Calculated properties

formula, symmetry, system, functional, remark, result, experiment
Mg2Y, P63/mmc, -, r²SCAN+SOC, -, density of states N(E) averaged over approximately E_F ± 0.4 eV 0.927 states/eV per atom, -
HfZrN2, C2/m, +3% uniaxial strain along [100], optB88-vdW, -, density of states N(E) averaged over approximately E_F ± 0.4 eV 0.318 states/eV per atom, -
ZrTe2, Cmc21, -, DFT (LDA), -, density of states N(E) averaged over approximately E_F ± 0.4 eV 0.311 states/eV per atom; ΔE relative to Cmce -5.58 meV/atom, -
Bi2TaSbO10, P4mm, same cell size and shape as TaNb2SbO10, DFT (PBEsol), -, density of states N(E) averaged over approximately E_F ± 0.4 eV 0.164 states/eV per atom, -
W2V2S5Te3, Cm, -, rev-vdW-DF2, -, density of states N(E) averaged over approximately E_F ± 0.4 eV 0.453 states/eV per atom, -
WCuSe4, P-1, -, DFT (r2SCAN), -, density of states N(E) averaged over approximately E_F ± 0.4 eV 0.439 states/eV per atom, -
VZrMo2Se8, P-3m1, same cell size and shape as Hf2ZrVSe8, rVV10, -, density of states N(E) averaged over approximately E_F ± 0.4 eV 0.776 states/eV per atom; spin polarization near the Fermi level 26.46 %; max. atomic spin moment m_s 1.333 Bohr magnetons, -
VNb2N3, C2/m, -, DFT (r2SCAN), -, density of states N(E) averaged over approximately E_F ± 0.4 eV 0.256 states/eV per atom, -
Fe8Co7Pt, P4/mmm, -, DFT (r2SCAN), -, density of states N(E) averaged over approximately E_F ± 0.4 eV 0.463 states/eV per atom; spin polarization near the Fermi level -43.41 %; max. atomic spin moment m_s 3.172 Bohr magnetons, -
InB5N5P, P3m1, -, rVV10, -, density of states N(E) averaged over approximately E_F ± 0.4 eV 0.155 states/eV per atom, -
HgSTe4, Pmmn, -, DFT (r2SCAN), doubtful, density of states N(E) averaged over approximately E_F ± 0.4 eV 0.480 states/eV per atom, -
NbTaC2, P-6, at 8 GPa, DFT (PBEsol), -, density of states N(E) averaged over approximately E_F ± 0.4 eV 0.556 states/eV per atom, -
PdNiGeSi, Pm, at 9 GPa, r²SCAN+rVV10, -, density of states N(E) averaged over approximately E_F ± 0.4 eV 0.253 states/eV per atom, -
WMoGeSi3, P4mm, +1.2% biaxial strain in the (001) plane, DFT (PBE), doubtful, density of states N(E) averaged over approximately E_F ± 0.4 eV 0.151 states/eV per atom, -
Zn2Ti, P63/mmc, same cell size and shape as MgZn2, DFT (PBE), doubtful, density of states N(E) averaged over approximately E_F ± 0.4 eV 1.160 states/eV per atom, -
NaCl-type CuO, -, -, revPBE, -, density of states N(E) averaged over approximately E_F ± 0.4 eV 0.729 states/eV per atom, -
B2NAs, Pm, +4.5% shear strain between [001] and [010], DFT (PBEsol), -, density of states N(E) averaged over approximately E_F ± 0.4 eV 0.139 states/eV per atom; strain energy per atom 9.197 meV/atom; shearing stress 6.444 GPa, -
TaSbSe5, Cmmm, at 20 GPa, DFT (r2SCAN), -, density of states N(E) averaged over approximately E_F ± 0.4 eV 0.596 states/eV per atom, -
TaMo3S6Se2, Imm2, "+2% uniaxial strain along [100], other dimensions held", PBE+D3(BJ), doubtful, density of states N(E) averaged over approximately E_F ± 0.4 eV 0.236 states/eV per atom, -
δ-MoN, P63mc, +4.5% shear strain between [0001] and [1-100], DFT (r2SCAN), "doubtful: the cells may differ in a second way, such as a distortion that only some of them made, so their differences needn't come from the stated change", density of states N(E) averaged over approximately E_F ± 0.4 eV 0.389 states/eV per atom, -
Ta2NbN3, P-62m, "+3% uniaxial strain along [0001], other dimensions held", DFT (PBE), -, density of states N(E) averaged over approximately E_F ± 0.4 eV 0.116 states/eV per atom, -
Ta3Mn3YGe6, P6mm, -, DFT (r2SCAN), -, density of states N(E) averaged over approximately E_F ± 0.4 eV 0.522 states/eV per atom; spin polarization near the Fermi level -26.77 %; max. atomic spin moment m_s 3.485 Bohr magnetons, -
Na2IrO3, C2/m, -, DFT (PBE), -, density of states N(E) averaged over approximately E_F ± 0.4 eV 0.470 states/eV per atom; spin polarization near the Fermi level -43.48 %; max. atomic spin moment m_s 0.590 Bohr magnetons, "ordered moment 0.22 μB (single crystal, for Ir, single-crystal neutron diffraction)"
Ta3Si3C5, Cm, -, DFT (PBE), -, density of states N(E) averaged over approximately E_F ± 0.4 eV 0.184 states/eV per atom, -
MoFe2, P63/mmc, "+3% biaxial strain in (10-10), no Poisson relaxation", DFT (PBEsol), doubtful, density of states N(E) averaged over approximately E_F ± 0.4 eV 1.212 states/eV per atom; spin polarization near the Fermi level 9.52 %; max. atomic spin moment m_s 1.287 Bohr magnetons; strain energy per atom 36.47 meV/atom; average in-plane stress (tensile positive) 15.58 GPa, -
Hf3WO8, Cmmm, same cell size and shape as WTi3O8, DFT (PBEsol), "doubtful: the average over energy may be far from the value at the Fermi level itself, and can even change the other way", density of states N(E) averaged over approximately E_F ± 0.4 eV 0.410 states/eV per atom, -
Ni3S4, Fd-3m, -, DFT (PBEsol), -, density of states N(E) averaged over approximately E_F ± 0.4 eV 0.609 states/eV per atom, -
Sc2YP3, P4/mmm, -, DFT (LDA), -, density of states N(E) averaged over approximately E_F ± 0.4 eV 0.137 states/eV per atom, -
VNbIr2O8, Pmmm, -, AM05, -, density of states N(E) averaged over approximately E_F ± 0.4 eV 0.494 states/eV per atom; max. atomic spin moment m_s 0.000 Bohr magnetons, -
Mn2Na2PAs, P4mm, spin-unpolarized, DFT (PBE), -, density of states N(E) averaged over approximately E_F ± 0.4 eV 0.935 states/eV per atom, -
Sb2PI, P3m1, at 4.5 GPa, PBE+D3(BJ), -, density of states N(E) averaged over approximately E_F ± 0.4 eV 0.392 states/eV per atom, -
MoTiTa2S8, Pmm2, -0.5% biaxial strain parallel to (010), r²SCAN+D3(BJ), -, density of states N(E) averaged over approximately E_F ± 0.4 eV 0.555 states/eV per atom; strain energy per atom 0.888 meV/atom; average in-plane stress (tensile positive) -1.287 GPa, -